| Formula | Space group | System | Theory | Average volume per atom [Å^3/atom] | experiment |
|---|---|---|---|---|---|
| Nb5W3 | R3m | - | r2SCAN | 17.0 | - |
| chalcopyrite silver aluminum telluride | - | no spin | r2SCAN+rVV10 | 30.2 | AgAlTe2 (I-42d): volume = 29.31 Å³/atom (diffraction) |
| Pb₂Ti₃O₈ | C2/m, #12 | - | r2SCAN+rVV10 | 13.6 | - |
| La₂InSi₂ | Pbam, #55 | - | r2SCAN+rVV10 | 25.3 | - |
| Co₂GaPb | Fm3̄m, #225 | - | r2SCAN | 14.4 | - |
| Ba3RuO6 | P21/c | - | r2SCAN | 16.7 | - |
| NbSeS | P3̄m1, #164 | - | rev-vdW-DF2 | 20.4 | - |
| RhPd₂ | I4/mmm, #139 | - | r2SCAN | 14.7 | - |
| Lu6In5RhO18 | Cm | - | r2SCANh | 13.3 | - |
| ordered Ge₀.₅Si₀.₅S₂ | I4̄, #82 | - | r2SCAN | 23.3 | - |
| AgZn₂O(BO₃) | P2₁/c, #14 | - | HSE06 | 14.1 | - |
| La₄Pd₃Cu | Pmm2, #25 | - | LDA | 23.7 | - |
| In₁₅AlTe₈S₁₆ | Cm, #8 | - | HSEsol | 30.7 | - |
| bismuth diselenide | C2/m, #12 | - | r2SCAN+D4 | 28.1 | - |
| monoclinic zinc tungstate | - | - | PBEsol | 10.9 | volume = 11.07 Å³/atom (293 K, diffraction) |
| AuCu3-type YSn₃ | Pm3̄m, #221 | - | r2SCAN+rVV10 | 25.5 | - |
| CaCu₆Ge₂ | P4/mmm, #123 | - | r2SCAN | 14.7 | - |
| ZnAlAsS | Pmn2₁, #31 | - | r2SCAN+rVV10 | 21.0 | - |
| Sr₈HfTi₇O₂₄ | I4mm, #107 | - | r2SCAN+U | 12.2 | - |
| TbRhPb | P6̄2m, #189 | - | r2SCAN | 21.8 | - |
| Ta₂Cu | I4/mmm, #139 | - | r2SCAN | 16.0 | - |
| Ca₂MgAg₃ | P6₃/mmc, #194 | - | r2SCAN | 22.7 | - |
| BaNd₂S₄ | Pnma, #62 | - | HSE06 | 27.5 | - |
| Zr₂Ni₂GaSb | R3m, #160 | - | r2SCAN+rVV10 | 17.8 | - |